Simulation summary

Formula & Symmetry & System & Functional & Result & experiment \\
\hline
MgAl2Se4 & I-42m & +1.5% biaxial strain in the (001) plane & DD-r2SCANH & computed smallest direct gap 3.774 eV & - \\
In2O3 (indium oxide) & R-3 & sheared by +1.5% between the [11-20] and [1-100] axes & GW (G0W0@HSE06) & computed smallest direct gap 3.037 eV & unstrained In2O3 (cubic bixbyite, Ia-3): optical gap 3.75 eV \\
LuSbI6 & C2 & - & r2SCAN & computed smallest direct gap 2.836 eV & - \\
RbCsHOCl & P1 & (001) plane strained biaxially by -0.75% & GW (G0W0@HSE06) & computed smallest direct gap 6.123 eV & - \\
Pb2Sn2S2TeSe & Pm & - & HSE06 & computed smallest direct gap 1.268 eV & - \\
TaLaN2O & Ima2 & - & DD-r2SCANH & computed smallest direct gap 2.203 eV & TaLaN2O (alloy, Imma): band gap 2.0 eV (optical measurement) \\
MgSrS2O8 & R-3 & (0001) plane strained biaxially by +1.5% & HSE06 & computed smallest direct gap 8.043 eV; energy relative to the unstrained cell 2.028 meV/atom; mean in-plane stress, positive in tension 1.768 GPa & - \\
In3SbAs2 & I-4m2 & - & PBE0 & computed smallest direct gap 0.742 eV & - \\
Zn3S2Se & R3m & - & HSE06 & computed smallest direct gap 2.633 eV & - \\
GaTaO4 (gallium tantalate) & Cmmm & under uniaxial strain of +3% in the [100] direction, other dimensions fixed & DD-r2SCANH & computed smallest direct gap 3.993 eV & - \\
K2CsAs & Fm-3m & - & DD-RSH-CAM & computed smallest direct gap 1.621 eV & - \\
rhombohedral bismuth ferrite & - & under uniaxial strain of -1.5% in the [0001] direction, other dimensions fixed & HSE06 & computed smallest direct gap 3.480 eV; largest spin moment on one atom 4.063 μB & unstrained BiFeO3 (rhombohedrally distorted perovskite, R3c): ordered moment 4.11 μB (single crystal, for Fe) \\
BTeF & Amm2 & - & DD-r2SCANH & computed smallest direct gap 3.492 eV & - \\
rhombohedral lanthanum aluminate & - & +2.4% biaxial (10-10) strain at constant perpendicular cell length & r2SCAN & computed smallest direct gap 4.373 eV & unstrained LaAlO3 (perovskite, R-3c): band gap 5.6 eV \\
InNaRb2I4 & P2/m & - & HSE06 & computed smallest direct gap 3.591 eV & - \\
Al3In2As4Sb & Cm & lattice parameters set to In2Al3P4Sb values & HSE06 & computed smallest direct gap 2.016 eV & - \\